First-principles data

At the hybrid DFT (HSE06) level, trigonal nitrogen trifluoride in P3̄, no. 147 shows a computed least direct gap of 8.82 eV. According to r²SCANh, orthorhombic BeBi₂O₄ in Fddd, no. 70 has a computed least direct gap of 2.74 eV, a computed band gap with spin-orbit coupling of 2.38 eV, a density of 8.65 g/cm³ and an energy above competing phases of 141 meV/atom. According to hybrid DFT (HSE06), rhombohedral AlB₄P₄N in R3m, no. 160 has a computed least direct gap of 2.83 eV. At the hybrid DFT (HSE06) level, orthorhombic Zn₂SbAs in Pca2₁, no. 29 shows a computed least direct gap of 0.84 eV. According to hybrid DFT (HSE06), cubic Sc₂BeS₄ in Fd3̄m, no. 227 has a computed least direct gap of 1.44 eV. According to hybrid DFT (HSE06), rhombohedral RuYBa₃O₆ in R3̄c, no. 167 has a computed least direct gap of 1.91 eV. At the r²SCAN+U level, monoclinic MnCuLu₂O₆ in P2₁/c, no. 14 shows a computed least direct gap of 1.43 eV and a computed band gap with spin-orbit coupling of 1.20 eV. According to r²SCAN+rVV10, tetragonal ZnCu₂La₂BaSb₄ in I4̄2d, no. 122 has a computed least direct gap of 0.22 eV. According to r²SCAN+rVV10, rhombohedral AgPrO₂ in R3̄m, no. 166 (remark: 4f levels left out) has a computed least direct gap of 3.31 eV. According to hybrid DFT (HSE06), triclinic TiLi₂S₃ in P1̄, no. 2 has a computed least direct gap of 1.79 eV. According to hybrid DFT (HSE06), rhombohedral AgYO₂ in R3̄m, no. 166 has a computed least direct gap of 4.36 eV, a density of 5.75 g/cm³ and an energy above competing phases of -20 meV/atom. At the r²SCAN+D4 level, Li4Au2Te3 in P-3m1 shows a computed least direct gap of 0.20 eV. At the hybrid DFT (HSE06) level, olivine-type Ca₂GeS₄ shows a computed least direct gap of 3.73 eV. According to hybrid DFT (HSE06), orthorhombic Li₂MnCO₃F₂ in Pbam, no. 55 has a computed least direct gap of 5.76 eV. At the hybrid DFT (HSE06) level, Ta2SiTe4 in P21/c shows a computed least direct gap of 0.68 eV. At the DFT (r2SCAN) level, orthorhombic Ga₄OSe₄ in Amm2, no. 38 shows a computed least direct gap of 2.02 eV. According to hybrid DFT (HSE06), rhombohedral cesium hexabromotantalate(V) in R3̄, no. 148 has a computed least direct gap of 3.04 eV and a computed band gap with spin-orbit coupling of 2.69 eV. At the hybrid DFT (HSE06) level, Zn2Ge5N8 in Cmc21 shows a computed least direct gap of 2.98 eV and a computed band gap with spin-orbit coupling of 2.97 eV. At the hybrid DFT (HSE06) level, pyrite iron disulfide shows a computed least direct gap of 2.23 eV. At the HSEsol level, trigonal GaLaN₂ in P3₁21, no. 152 shows a computed least direct gap of 4.06 eV, a density of 6.65 g/cm³ and an energy above competing phases of 28 meV/atom. At the hybrid DFT (HSE06) level, W3Te4Se2 in C2/c shows a computed least direct gap of 1.71 eV, a density of 8.60 g/cm³ and an energy above competing phases of 32 meV/atom. At the hybrid DFT (HSE06) level, rhombohedral MgThAsN in R3̄m, no. 166 shows a computed least direct gap of 0.83 eV. At the hybrid DFT (HSE06) level, orthorhombic CuGe₂P₃ in Imm2, no. 44 shows a computed least direct gap of 0.59 eV. Measurements on CuGe2P3 (E1, F-43m) find an optical gap of 0.9 eV (powder, 300 K, diffuse reflection). According to hybrid DFT (HSE06), monoclinic TiBi₈F₆ in C2/m, no. 12 has a computed least direct gap of 1.53 eV. At the hybrid DFT (HSE06) level, tetragonal URbSbO₆ in P4₁, no. 76 shows a computed least direct gap of 3.56 eV. At the HSEsol level, orthorhombic AuSi₂AsP₂ in Cmc2₁, no. 36 shows a computed least direct gap of 1.45 eV, a computed band gap with spin-orbit coupling of 1.21 eV, a density of 5.53 g/cm³ and an energy above competing phases of 44 meV/atom. According to HSE06+D3, tetragonal digallium pentatelluride in I4/m, no. 87 has a computed least direct gap of 1.28 eV, a computed band gap with spin-orbit coupling of 1.24 eV, a density of 6.38 g/cm³ and an energy above competing phases of -14 meV/atom. In experiments on it, the density is 5.85 g/cm³ (tetragonal, single crystal, directly measured density). In experiments on Ga2Te5 (I4/m), the smallest direct gap is 1.36 eV (film, optical absorption corrected for scattering). At the hybrid DFT (HSE06) level, tetragonal Pt₅Pd₃Se₈ in P4̄, no. 81 shows a computed least direct gap of 1.03 eV, a computed band gap with spin-orbit coupling of 0.82 eV, a density of 10.16 g/cm³ and an energy above competing phases of 12 meV/atom. According to hybrid DFT (HSE06), Ge3As2Te6 in Cm has a computed least direct gap of 0.65 eV. According to B3LYP, orthorhombic Al₂InAgPd₂Ti₃Li₂ in Imm2, no. 44 has a computed least direct gap of 1.20 eV, a computed band gap with spin-orbit coupling of 1.17 eV, a density of 5.93 g/cm³ and an energy above competing phases of 78 meV/atom. At the hybrid DFT (HSE06) level, orthorhombic AgLi₂PO₄ in Pmn2₁, no. 31 shows a computed least direct gap of 4.78 eV, a density of 4.06 g/cm³ and an energy above competing phases of 8 meV/atom. According to DFT (r2SCAN), triclinic Nb₂TiHfO₆N₂ in P1̄, no. 2 has a computed least direct gap of 2.49 eV.